r²SCAN predicts that CdP2O6 (I-4) has a V/N of 14.6 Å³ per atom. When CdP2O6 (C2/c) is measured, the volume is 13.41 Å³/atom (296 K, diffraction).

r²SCAN predicts that Cu7Ga (Fm-3m) has a calculated bandgap of 0.00 eV.

r2SCAN+U gives MnV2O7 (R-3) a V/N of 15.1 Å³ per atom.

r2SCAN+rVV10 gives Pt2In3 (P-3m1) a heat of formation of -0.59 eV atom⁻¹.

r²SCAN gives the (010) surface of EuNiGe2 (Cmcm) a r2SCAN energy of CH4 fragments coadsorbed on neighboring sites of -0.54 eV and a non-dissociative CH4 adsorption energy with the r2SCAN functional of -0.07 eV.

r2SCAN+rVV10 gives MgCd5As2Cl6 (P-3m1) a D_calc of 4.36 g/cm3, an energy above the lowest-energy combination of other phases of 26 meV per atom and a cohesive energy Ec of 2.72 eV atom⁻¹.

r2SCAN gives TiC gate on 2.1 nm HfO2 over a 0.5 nm SiO2 interlayer (3 O-plane and 4 contact-plane sites vacant, 2 O incorporated in the second plane) a transistor threshold voltage VTH of 0.172 V, a log10 of the gate leakage current density of -3.48 A/cm² and an effective work function of the gate electrode (Φm,eff) of 4.37 eV.

r²SCAN predicts that Ba3(PO4)2 (R-3m) has a D_calc of 5.22 g/cm3, an energy above the lowest-energy combination of other phases of -143 meV per atom and a cohesive energy Ec of 5.87 eV atom⁻¹. In experiments on it, the density is 5.25 g/cm³.

HSE06+D3 predicts that CdInIO6 (P321) has a high-frequency dielectric constant of 3.62, a lowest optical phonon frequency ω_opt(Γ) of 87 cm^-1 and a frequency of the highest optical mode at the Γ point (LO–TO splitting included) of 800 cm^-1.

a learned potential, on slabs that it relaxed and DFT didn't gives BaHgF4 (R-3m) an average surface energy of the equilibrium crystal shape from slabs relaxed with a machine-learned potential rather than DFT of 0.30 J m-2, a fractional contribution of the dominant facet family to the Wulff surface area, using MLFF-relaxed rather than DFT-relaxed slabs of 83 %, a flatness of the Wulff construction from slabs optimized with a machine-learned interatomic potential and not with DFT of 1, an elongation of the Wulff polyhedron based on surface slabs relaxed by a machine-learned force field instead of DFT of 1.6 and an ECS sphericity from MLFF-relaxed slabs without DFT relaxation of 0.84.

r2SCAN+rVV10 gives LiReO2F4 (P-421m) a D_calc of 5.29 g/cm3, an energy above the lowest-energy combination of other phases of -31 meV per atom and a cohesive energy Ec of 4.81 eV atom⁻¹.

HSE06+D3 gives MoSeBr (F-43m) a calculated smallest direct gap of 1.78 eV, a D_calc of 6.83 g/cm3 and an energy above the lowest-energy combination of other phases of 20 meV per atom.

r²SCAN predicts that Pt5Sn (P-62m) has a net spin moment of 0.00 Bohr magnetons per atom.

HSE06 gives lorandite (TlAsS2) a calculated bandgap of 2.18 eV. When it is measured, the band gap is 2.25 eV (lorandite, single crystal, polarized optical spectroscopy).

HSE06 predicts that Tl2Cd3Br8 (R-3m) has a calculated smallest direct gap of 4.01 eV.

r²SCAN gives Sr2Ta2O7 (Cmcm) a net spin moment of 0.00 Bohr magnetons per atom.

r²SCAN predicts that LuCu2InO4 (Pnnm) has a heat of formation of -1.93 eV atom⁻¹.

r²SCAN gives Rb2HgF4 (I4/mmm) a m*_DOS,e of 0.65 mₑ, a m*e along the lightest axis of 0.60 mₑ, a largest principal value of the conduction-band effective mass tensor of 0.79 mₑ, a splitting between the lowest and next conduction bands at the conduction band minimum of 4.04 eV, a DOS effective mass md* for holes of 2.44 mₑ and an effective hole mass mh* along the direction of smallest mass of 0.64 mₑ.

r2SCAN+rVV10 predicts that Pb2LaF7 (I4/mmm) has a D_calc of 7.63 g/cm3, an energy above the lowest-energy combination of other phases of 91 meV per atom and a cohesive energy Ec of 4.95 eV atom⁻¹.

r²SCAN predicts that AcCuO2 (R-3m) has a heat of formation of -2.46 eV atom⁻¹.

r²SCAN gives CaLaPd6 (P4/mmm) a V/N of 17.9 Å³ per atom.

RPBE gives the (001) surface of Pt5Au (P4/mmm) a RPBE-calculated hydrogen adsorption energy ΔE_H* of -0.50 eV, a RPBE Ead(OH) of 0.48 eV and an E_ads(H) − E_ads(OH) (RPBE) of -0.98 eV.

learned potential, on a structure that it relaxed and DFT didn't gives the (0001) surface of PrPt6B2 (P6/mmm) a MLIP adsorption energy E_ads of C at the MLIP-relaxed geometry of 3.69 eV, an energy of adsorption of CH3 from a machine-learning force field (MLFF) at the MLFF-relaxed geometry of 0.21 eV and a difference in adsorption energies (C minus CH3) from geometry optimisation with a machine-learned force field of 3.48 eV.

PBE predicts that the (10-10) surface of BaNi (P6_3/mmc) (no spin) has a work function φ of 2.00 eV.